Simulation summary

At the HISS level, Mn2SnSe4 (Cmmm) shows a cell volume per atom of 23.5 Å³/atom.
According to HSE06, K2TeO4 (I4/mmm, tetragonal) has a bulk elastic modulus of 72 GPa.
At the PBEsol level, MgBeGe2P4 (I-4) (on the lattice of MgBeSn2P4) (remark: doubtful) shows a static k value of 14.0.
At the TM level, InB3P2As2 (Amm2, orthorhombic) shows a density of states N(E) averaged over approximately E_F ± 0.2 eV of 0.050 states/eV per atom.
According to HSE12, Y3ZnCu2 (P4/mmm, tetragonal) (remark: without LO-TO splitting) has a highest Γ-point phonon frequency of 162 cm^-1.
At the HSE06 level, Cr2Tl (I4/mmm, tetragonal) shows a cell volume per atom of 14.7 Å³/atom.
According to HISS, MgCoGe (P4/nmm, tetragonal) has a density of states N(E) averaged over approximately E_F ± 0.2 eV of 0.277 states/eV per atom.
At the vdW-DF3-opt1 level, PtAl7 (Fm-3m, cubic) shows a cell volume per atom of 15.5 Å³/atom.
According to PET-OMat-S (machine-learned potential), LaLuO3 (P3m1) has a lowest zone-center optical phonon frequency (negative if imaginary) of 93.66 cm^-1.
At the HSE06 level, CsGeSbBr6 (P312, trigonal) shows a calculated lowest direct band-gap energy E_dir of 3.523 eV.
According to MACE-MPA-0 (machine-learned potential), WMo2Cr (F-43m) (-2.25% biaxial strain in the (001) plane) has a lowest zone-center optical phonon frequency (negative if imaginary) of 179.2 cm^-1.
According to r2SCAN, Ca2MgAsSb (Cmc21, orthorhombic) has a formation energy from the elements of -1.17 eV per atom.
At the LDA level, SrC2-II (C2/c) shows a cell volume per atom of 18.1 Å³/atom. Measurements on it find a volume of 19.25 Å³/atom (diffraction).
According to LDA, Rb2NaInI4 (P2/m, monoclinic) (remark: doubtful: it includes the strain energy of another functional's geometry) has a formation energy from the elements of -1.38 eV per atom.
At the r2SCAN+SOC level, InGaB2N3Sb (Cm, monoclinic) (remark: doubtful: it includes the strain energy of another functional's geometry) shows a formation energy from the elements of -0.36 eV per atom.
At the r2SCAN+D3(BJ) level, LuTiAl6 (P-6m2, hexagonal) shows a formation energy from the elements of -0.36 eV per atom.